Computed values

According to SevenNet-0 (machine-learned potential), SrGa4 [I4/mmm] has a volume of 21.9 Å3/atom. As measured, it has a volume of 21.19 Å³/atom (diffraction).

According to DFT (r2SCAN), FeP [No. 194] has a volume of 11.7 Å3/atom. In the lab, FeP (Pna21) shows a volume of 11.65 Å³/atom (diffraction).

At the DFT (PBEsol) level, InAlO3 [C2/m] shows a volume of 10.9 Å3/atom.

At the PET-OMAD-S (machine-learned potential) level, TaTiRu2Rh2Co2 [Pmmm] shows a volume of 13.1 Å3/atom.

At the PET-OMat-S (machine-learned potential) level, HfO₆Sr₂Zr [No. 123] (external pressure of 6 GPa) shows a volume of 13.9 Å3/atom.

According to r2SCAN+D3(BJ), Al₂GaP₃ [No. 9] ((001) biaxial strain, ε = -1.5%) has a volume of 19.9 Å3/atom.

At the CHGNet 0.3.0+D3(BJ) (machine-learned potential) level, BiBrTe [No. 62] shows a volume of 32.0 Å3/atom.

According to DFT (PBEsol), HfZrO4 [Pc] (-0.5% biaxial strain in the (001) plane) has a volume of 11.0 Å3/atom.